First-principles data

Calculations on the (11-21) facet of Be4Co3B2 (P-62m, #189) (no spin) with DFT (r2SCAN) yield a surface energy γ of 2.17 J/m².
With hybrid DFT (HSE06), we obtain for LuBiB15C11N15H26Te3 (P1, #1) a calculated band gap of 1.79 eV.
Calculations on AsCl2F (Pnma, #62) with HSE06+D3 yield a net magnetic moment μ of 0.00 μ_B/atom.
Calculations on AlSbO4 (P21/c, #14) with hybrid DFT (HSE06) yield a calculated band gap of 3.81 eV.
With DFT (r2SCAN), we obtain for MgTiB4 (P6/mmm) a G-modulus of 165 GPa and a Young's modulus of 384 GPa.
Calculations on TiS3 (P21/m, #11) with r²SCAN+rVV10 yield a V/N of 18.6 Å3/atom. Experimentally, it has a volume of 18.12 Å³/atom (293 K, diffraction).
With DFT (r2SCAN), we obtain for AlLiSiS4 (P-42c, #112) a reflectance at a wavelength of 58.4 nm from time-dependent density functional theory of 5.4 %, a reflectance at a wavelength of 30.4 nm from time-dependent density functional theory of 0.13 %, a 1/α at 58.4 nm (TDDFT) of 26.3 nm and a 1/α at 30.4 nm (TDDFT) of 455.9 nm.
Calculations on ZnW3V6 (P4/mmm, #123) with a learned potential, on a structure that the potential relaxed and DFT didn't yield a MLIP-relaxed volume (no DFT relaxation) of 14.24 Å3/atom, a formation energy from a machine-learning potential on its own relaxed structure without DFT relaxation of -0.028 eV/atom and an energy relative to competing phases from a machine-learning potential, on a geometry optimized with the potential but not with DFT of 33 meV atom⁻¹.
Calculations on PbSrTl2Si2Te6 (P-31c, #163) with r²SCAN+rVV10 yield a V/N of 35.8 Å3/atom.
Calculations on Ca5Si3C3 (R-3, #148) with a learned potential, on a structure that the potential relaxed and DFT didn't yield a MLIP-relaxed volume (no DFT relaxation) of 23.44 Å3/atom, a formation energy from a machine-learning potential on its own relaxed structure without DFT relaxation of 0.077 eV/atom and an energy relative to competing phases from a machine-learning potential, on a geometry optimized with the potential but not with DFT of 478 meV atom⁻¹.
Calculations on ReY2O5 (I4/m, #87) with hybrid DFT (HSE06) yield a calculated lowest direct bandgap of 2.04 eV and a calculated fundamental gap including spin–orbit effects of 1.90 eV.
Calculations on MgZr2N3 (I4/mmm) with DFT (r2SCAN) yield a formation energy of -1.72 eV/atom.